WS2, sheet, on the lattice of WSe2 by r2SCAN → ionization potential 5.6 eV
VNb$_{4}$C$_{5}$ [R$\bar{3}$m, No. 166] by optB88-vdW → calculated band gap 0.0 eV
NbW$_{2}$VS$_{8}$ [Pmm2, No. 25], under biaxial strain of +1.6% in the (010) plane by r²SCAN+D3(BJ)-ATM → density of states within about 0.4 eV of the Fermi level 0.171 states/eV per atom, spin polarisation near the Fermi level -38.00 %, largest spin moment on one atom 1.076 μB
Pb$_{3}$SnTe$_{4}$ [R3m, No. 160] by optB88-vdW → energy of formation -0.4 eV per atom
Al8P3As5 [Pm], -2.4% uniaxial strain along [001] by PBEsol → longest distance from Al to its first shell of neighbours 2.452 Å, mean transverse strain 0.560 %
CoNi2Cu2 [R3m], -1% biaxial strain in the (0001) plane by PBE → net moment 0.5 μB per atom
Al$_{3}$NiCoRu [P4mm, No. 99] by SCAN → density of states within about 0.2 eV of the Fermi level 0.360 states/eV per atom
AlInSb$_{2}$ [P$\bar{4}$m2, No. 115], (001) plane strained biaxially by -2.25%, remaining dimensions unchanged by r2SCAN → energy relative to the unstrained cell 12.05 meV/atom, mean in-plane stress, positive in tension -2.808 GPa
Mo$_{2}$W$_{2}$Se$_{3}$Te$_{5}$ [P3m1, No. 156], [1$\bar{1}$00], [0001] shear strain component = +1.12% by rev-vdW-DF2 (remark: doubtful) → mean electron mass 0.58 electron masses
SnGeHf$_{2}$O$_{8}$ [Cmm2, No. 35], at 8 GPa by PET-OMat-S (machine-learned potential) → volume 11 Å³ per atom
Ni$_{9}$Fe$_{2}$Mn [Cmmm, No. 65], (001) plane strained biaxially by -1.5%, remaining dimensions unchanged by PBEsol → mean distance to the nearest neighbour 2.422 Å, shortest distance from Ni to its first shell of neighbours 2.416 Å, longest distance from Ni to its first shell of neighbours 2.466 Å
Al$_{4}$Cu$_{3}$Pt [P4/mmm, No. 123], under biaxial strain of +3% in the (001) plane by PBE → density of states within about 0.2 eV of the Fermi level 0.269 states/eV per atom
GaIn$_{2}$P$_{2}$As [P3m1, No. 156] by HSE06@PBE → calculated band gap 0.8 eV
zincblende SiGe by PBE (remark: without LO-TO splitting) → top optical phonon 397 cm⁻¹ [measured: Si0.5Ge0.5 (diamond-type random alloy, Fd-3m): highest zone-centre phonon 490 cm⁻¹ (film, 300 K, Raman scattering)]
CuCo$_{3}$ [Cmmm, No. 65] by EAM (force field) → volume 11 Å³ per atom
MnN [Fm-3m] by AM05 (remark: not the ground state; doubtful: it includes the strain energy of another functional's geometry) → energy relative to the wurtzite structure -8.53 meV/atom
ZnCdSSe [P3m1, No. 156], with the lattice vectors of MgZnSSe by rSCAN → hole mass (harmonic mean over directions) 0.395 m_e
ZrC$_{12}$ [Fm$\bar{3}$m, No. 225], with the lattice vectors of ZrB$_{12}$ by PBEsol → mean distance to the nearest neighbour 1.564 Å, mean distance from the C site to its 5 nearest neighbours 1.791 Å
Sc4InAlN6 [C2/m] by PBE → lattice constant a 16.31 Å, lattice constant b 3.185 Å, lattice constant c 5.521 Å, density 4.984 g/cm³, mean distance to the nearest neighbour 2.194 Å, β of the conventional cell 109.5 °
ZnAu$_{2}$ [Fd$\bar{3}$m, No. 227] by LDA (remark: without LO-TO splitting) → top optical phonon 303 cm⁻¹
MoWGe$_{2}$Si$_{2}$ [P4/mmm, No. 123] by PBEsol → volume 14 Å³ per atom
MoWO$_{6}$ [P4/mmm, No. 123], at 7.5 GPa by PBE → volume 13 Å³ per atom
Ca$_{2}$NF [P$\bar{3}$m1, No. 164] by r2SCAN → energy of formation -2.2 eV per atom
rocksalt TaC by LDA → density of states within about 0.2 eV of the Fermi level 0.325 states/eV per atom, mean Fermi velocity 9.336 10⁵ m/s